Simulation summary

compound & symmetry & functional & result & expt. \\
\hline
WAlCa$_{2}$O$_{6}$ & P2$_{1}$/c & HSE06 & sizes of the largest moments within atomic spheres (W) 0.42 μB & - \\
Ti$_{3}$V$_{2}$WP$_{6}$O$_{24}$ & R3 & HSE06 & sizes of the largest moments within atomic spheres (V) 2.35 μB; sizes of the largest moments within atomic spheres (W) 1.39 μB; sizes of the largest moments within atomic spheres (Ti) 0.69 μB & - \\
Mn$_{2}$TlCs$_{3}$Br$_{9}$ & P-3m1 & HSE06 & sizes of the largest moments within atomic spheres (Mn) 4.47 μB; sizes of the largest moments within atomic spheres (Tl) 0.16 μB & - \\
MgSc2I6 & C2/m & HSE06 & sizes of the largest moments within atomic spheres (Sc) 0.60 μB & - \\
Zr$_{3}$Se$_{4}$ & C2/m & HSE06 & sizes of the largest moments within atomic spheres (Zr) 0.16 μB & - \\
RuCdLiF$_{6}$ & P-31c & HSE06 & sizes of the largest moments within atomic spheres (Ru) 0.67 μB & - \\
Mn$_{3}$Zn$_{2}$MgO$_{8}$ & P1 & HSE06 & sizes of the largest moments within atomic spheres (Mn) 3.34 μB & - \\
MnCsP$_{6}$O$_{18}$ & P-1 & HSE06 & sizes of the largest moments within atomic spheres (Mn) 2.60 μB; sizes of the largest moments within atomic spheres (O) 0.41 μB & - \\
IrCrSbO$_{6}$ & P4$_{2}$nm & HSE06 & sizes of the largest moments within atomic spheres (Cr) 2.43 μB; sizes of the largest moments within atomic spheres (Ir) 0.48 μB & - \\
CoKCs$_{2}$Cl$_{6}$ & Immm & HSE06 & sizes of the largest moments within atomic spheres (Co) 3.08 μB; sizes of the largest moments within atomic spheres (Cl) 0.12 μB & - \\
ordered TiI1.5Br0.5 & #31 & HSE06 & sizes of the largest moments within atomic spheres (Ti) 1.62 μB & - \\
CrGdCl$_{6}$ & C2 & HSE06 & sizes of the largest moments within atomic spheres (Gd) 6.96 μB; sizes of the largest moments within atomic spheres (Cr) 2.76 μB & - \\
LuWO4 & P2/c & HSE06 & sizes of the largest moments within atomic spheres (W) 0.38 μB & - \\
MnCmGeO$_{5}$ & P-1 & HSE06 & sizes of the largest moments within atomic spheres (Cm) 6.40 μB; sizes of the largest moments within atomic spheres (Mn) 3.30 μB & - \\
GaNi$_{6}$As & P4/mmm & HSE06 & sizes of the largest moments within atomic spheres (Ni) 0.77 μB & - \\
SrFe$_{2}$Se$_{4}$O$_{12}$ & P2/m & HSE06 & sizes of the largest moments within atomic spheres (Fe) 4.07 μB & - \\
HgCuGeF$_{6}$ & C2 & HSE06 & sizes of the largest moments within atomic spheres (Cu) 0.62 μB & - \\
ReMgRa$_{2}$O$_{6}$ & Fm-3m & HSE06 & sizes of the largest moments within atomic spheres (Re) 0.46 μB & - \\
MnMgB$_{2}$O$_{5}$ & P-1 & HSE06 & sizes of the largest moments within atomic spheres (Mn) 4.16 μB & - \\
VCdRbF$_{6}$ & Imma & HSE06 & sizes of the largest moments within atomic spheres (V) 1.52 μB & - \\
ZrMnO$_{3}$ & R-3 & HSE06 & sizes of the largest moments within atomic spheres (Mn) 4.24 μB & - \\
iron metagermanate (FeGeO$_{3}$) & C2/c & HSE06 & sizes of the largest moments within atomic spheres (Fe) 3.49 μB & - \\
VPO$_{5}$H & C2/c & HSE06 & sizes of the largest moments within atomic spheres (V) 0.81 μB & - \\
V$_{2}$CaO$_{4}$ & P2$_{1}$/c & HSE06 & sizes of the largest moments within atomic spheres (V) 1.51 μB & ordered moment 1.06 μB (antiferromagnetic low-temperature phase, for V, neutron powder diffraction) \\
Cs3LiSc2Cl9 & P-3m1 & HSE06 & sizes of the largest moments within atomic spheres (Sc) 0.33 μB & - \\
Fe$_{5}$K$_{3}$F$_{15}$ & Pbam & HSE06 & sizes of the largest moments within atomic spheres (Fe) 4.10 μB; sizes of the largest moments within atomic spheres (F) 0.12 μB & - \\
RhNiKF$_{5}$ & Imma & HSE06 & sizes of the largest moments within atomic spheres (Ni) 1.75 μB; sizes of the largest moments within atomic spheres (Rh) 0.29 μB & - \\
AgSnH2F8 & P-1 & HSE06 & sizes of the largest moments within atomic spheres (Ag) 0.64 μB & - \\
Fe$_{2}$SbCl$_{8}$ & C2/m & HSE06 & sizes of the largest moments within atomic spheres (Fe) 3.63 μB; sizes of the largest moments within atomic spheres (Cl) 0.12 μB & - \\
NiLaO$_{3}$ & Pnma & HSE06 & sizes of the largest moments within atomic spheres (Ni) 1.19 μB & - \\
Ru$_{2}$Na$_{2}$O$_{7}$ & C2/m & HSE06 & sizes of the largest moments within atomic spheres (Ru) 0.76 μB; sizes of the largest moments within atomic spheres (O) 0.19 μB & - \\
CrTl$_{4}$Br$_{7}$ & C2/m & HSE06 & sizes of the largest moments within atomic spheres (Cr) 2.91 μB & - \\